Calculated properties

Pb4SnSe3Te2 in R3m was studied in r2SCAN+rVV10, where its calculated smallest direct gap equals 0.645 eV.

Within DFT-PBEsol, SrPbLa4O8 in Amm2 is found to have a hole mass (harmonic mean over directions) of 2.759 m_e.

Within DFT-PBE, Hf3Sb in P6_3/mmc is found to have a lattice constant a of 6.218 Å and a lattice constant c of 5.154 Å.

The point defect P_O in AlOCl in Pmmn (1 in 8) was studied in PBE+D3(BJ), where its net spin moment of the cell equals 0.999 μB and its largest spin moment on one atom equals 0.294 μB.

Within PET-OMat-S (machine-learned potential), the point defect Ge_Al in B2 AlNi in Pm-3m (1 in 16) is found to have a substitution energy of 1.07 eV.

Within PET-OMat-S (machine-learned potential), the MgCd3S2Se2 (010) surface in Cm (8.4 Å film) is found to have a surface energy of 0.32 J/m².

the KSbS2 (001) surface in C2/c (8.9 Å film) was studied in DFT-PBEsol, where its electron affinity equals 3.44 eV.

Within DFT-PBE, YInO3 in C2/m is found to have a calculated band gap of 2.62 eV. In experiments on YInO3 (P63cm), the band gap is 3.8 eV (powder, diffuse reflectance edge).

Within SevenNet-l3i5 (machine-learned potential), a neutral Si interstitial in orthorhombic PtSi in Pnma (32-atom cell, Pt-rich) is found to have a defect formation energy of 3.63 eV.

The (010) surface of BiInS3 in P21/m (7.7 Å film) was studied in optB88-vdW (remark: doubtful: it includes the strain energy of another functional's geometry), where its surface energy equals 0.53 J/m².

Within DFT-PBEsol, Zn substituting for Au in Au in Fm-3m (1 in 27) (remark: doubtful) is found to have a density of states within about 0.4 eV of the Fermi level of 0.302 states/eV per atom.

Within DFT-PBE, the TiMoC (11-20) surface in P3m1 (7.5 Å film) (remark: doubtful: it includes the strain energy of another functional's geometry) is found to have a surface energy of 3.11 J/m².

Within DFT (LDA), 1T-Nb2CS2 in P-3m1 is found to have a volume of 15.0 Å³ per atom. Experimentally, it has a volume of 15.82 Å³/atom (diffraction).

Within DFT-r2SCAN, HfSnGeSiO8 in C2 (remark: doubtful) is found to have a hole mass (harmonic mean over directions) of 5.834 m_e.

Within DFT-PBEsol, the SiTiN2 (11-20) surface in R-3m (8.3 Å film) is found to have a calculated band gap of 0.00 eV.

Within vdW-DF-cx, a neutral S interstitial in Hf4TaS6Te4 in P-3m1 (45-atom cell) is found to have a density of states within about 0.4 eV of the Fermi level of 0.423 states/eV per atom.